DFT results

We ran r²SCAN+rVV10 on FeP₃N₆ (space group #72) and found that its volume is 10 Å³/atom.
We ran r2SCAN meta-GGA on Cr₇PdGa₄ (space group #123) and found that its volume is 14 Å³/atom.
We ran r2SCAN meta-GGA on BaMn2BiAs (space group I4mm) and found that its volume is 26 Å³/atom.
When Li₁₂FeCr₃Ti₄O₂₀ (space group #6) is calculated with r²SCAN+U, the volume is 9 Å³/atom.
We ran r²SCAN+rVV10 on Mn₃SiSe₅ (space group #21) and found that its volume is 24 Å³/atom.
Experimentally, TmTe (Fm-3m) has a volume of 31.95 Å³/atom (diffraction). We ran r2SCAN meta-GGA on thulium monotelluride (space group #109) and found that its volume is 28 Å³/atom.
When FeNb₃Se₈ (space group #164) is calculated with r²SCAN+rVV10, the volume is 22 Å³/atom.
When barium cyanamide (space group #140) is calculated with r2SCAN meta-GGA, the volume is 16 Å³/atom.
We ran r2SCAN meta-GGA on Mn₃Ru₃Sn₂Ge (space group #189) and found that its volume is 16 Å³/atom.
When SnGe₂O₅ (space group #147) is calculated with r²SCAN+rVV10, the volume is 13 Å³/atom.
When Ti₄MnIn₃ (space group #123) is calculated with r2SCAN meta-GGA, the volume is 19 Å³/atom.
We ran r2SCAN meta-GGA on AlTi₃N₅ (space group #55) and found that its volume is 10 Å³/atom.
We ran r2SCAN meta-GGA on Ca₃AgCoFe₃O₁₂ (space group #146) and found that its volume is 10 Å³/atom.
When SrScZrN3 (space group I4mm) is calculated with r2SCAN meta-GGA, the volume is 15 Å³/atom.
We ran r2SCAN meta-GGA on Cu₈In₆RhSnO₁₆ (space group #166) and found that its volume is 14 Å³/atom.
We ran HSE06 hybrid DFT on Sr₂GaOsO₆ (space group #148) and found that its volume is 12 Å³/atom.
When CO2 (Pa-3) is measured, the volume is 14.82 Å³/atom (150 K, diffraction). We ran r²SCAN+rVV10 on dry ice (carbon dioxide) and found that its volume is 13 Å³/atom.
We ran r²SCAN+rVV10 on Sn₂GeO₄ (space group #9) and found that its volume is 16 Å³/atom.
When Ca₃LaAlAs₄ (space group #54) is calculated with r2SCAN meta-GGA, the volume is 26 Å³/atom.
When ScMoO₂ (space group #2) is calculated with r2SCAN meta-GGA, the volume is 13 Å³/atom.
We ran r²SCAN+U on SrMn(CO₃)₂ (space group #4) and found that its volume is 12 Å³/atom.
We ran r²SCAN+U on Cs₅Fe₃O₆ (space group #19) and found that its volume is 23 Å³/atom.
We ran r²SCAN+rVV10 on ScAlZrSe₅ (space group #6) and found that its volume is 26 Å³/atom.
In experiments on Ac2O3 (P-3m1), the volume is 18.16 Å³/atom (diffraction). We ran r2SCAN meta-GGA on actinium oxide (space group #164) and found that its volume is 18 Å³/atom.
We ran r2SCAN meta-GGA on Li2BON (space group Pmmn) and found that its volume is 9 Å³/atom.
When BiMoSbSe5 (space group P3) is calculated with r²SCAN+rVV10, the volume is 26 Å³/atom.
When SrIrIn (space group #129) is calculated with r2SCAN meta-GGA, the volume is 26 Å³/atom.
We ran r2SCAN meta-GGA on Li₂YFe₃Te₆ (space group #162) and found that its volume is 25 Å³/atom.
When CuHgPo2 (space group R-3m) is calculated with r²SCAN+rVV10, the volume is 26 Å³/atom.
When Mn₂InF₅ (space group #4) is calculated with r²SCAN+U, the volume is 14 Å³/atom.
When Fe₁₅Pd (space group #221) is calculated with r2SCAN meta-GGA, the volume is 12 Å³/atom.
When MoGa₂As₄ (space group #187) is calculated with r2SCAN meta-GGA, the volume is 22 Å³/atom.